η-Sn4Au [#68] (-1.5% biaxial strain in the (001) plane) was studied in PBE, where its volume equals 26.3 Å³ per atom. As measured, unstrained Sn4Au (Aea2) has a volume of 24.84 Å³/atom (diffraction). the rubidium lanthanum gold oxide RbLaAu4O8 [#82] was studied in PBEsol+D3(BJ), where its calculated smallest direct gap equals 1.648 eV. Mg3Hf3Tl2 [Amm2] was studied in PBE (remark: doubtful: it includes the strain energy of another functional's geometry), where its energy of formation equals 0.09 eV per atom. Within r²SCAN, the nickel tantalum oxide Ni3Ta2O8 [#2] is found to have a net moment of 0.46 μB per atom. the La-Ga compound LaGa2 [#191] was studied in MACE-MPA-0 (machine-learned potential), where its shear modulus (Hill average) equals 49.05 GPa, its Young's modulus (Hill average) equals 116.7 GPa, its elastic constant C11 equals 136.2 GPa, its elastic constant C12 equals 27.96 GPa, its elastic constant C13 equals 34.42 GPa and its elastic constant C33 equals 101.7 GPa. Within r²SCAN, CoCsAsO4 [#33] is found to have a largest spin moment on one atom of 2.650 μB. Within mBJ, the hafnium zirconium titanium oxide HfZr2TiO8 [#21] (-1% biaxial strain in the (001) plane) is found to have a mean electron mass of 1.24 electron masses. Within PBE+D3(BJ), NbTaS2Se2 [#156] is found to have a density of 6.831 g/cm³, a mean distance to the nearest neighbour of 2.508 Å, a lattice constant a of 3.360 Å, a lattice constant c of 12.33 Å and a mean distance from the Nb site to its 6 nearest neighbours of 2.529 Å. the iron aluminum oxide Fe3AlO6 [#146] (+0.8% uniaxial strain along [0001]) was studied in PBE, where its volume equals 9.8 Å³ per atom. the cadmium zinc indium oxide CdZnIn4O8 [#216] was studied in PBEsol (remark: doubtful), where its hole mass (harmonic mean over directions) equals 2.721 m_e. Within HSE06@PBE, Ga2SbAs [P-4m2] is found to have a calculated smallest direct gap of 0.891 eV. Measurements on GaAs0.5Sb0.5 (alloy, F-43m) find a band gap of 0.81 eV. VHoB3C [#55] was studied in PBE, where its energy of formation equals -0.57 eV per atom. the Mg-Pb compound Mg2Pb [#225] (on the lattice of Mg2Sn) was studied in LDA, where its bulk modulus equals 52 GPa. In experiments on unstrained Mg2Pb (Fm-3m), the bulk modulus is 38.6 GPa (Voigt average from measured stiffnesses). An isolated sheet of BiSbSe3 (+1% biaxial strain in its plane) was studied in PBE, where its electron affinity equals 5.18 eV. WTeO6 [#123] (at 15 GPa) was studied in PBEsol, where its density of states within about 0.2 eV of the Fermi level equals 0.025 states/eV per atom. the calcium indium phosphide Ca3In2P4 [#58] was studied in PBE0@PBE, where its calculated band gap equals 2.14 eV.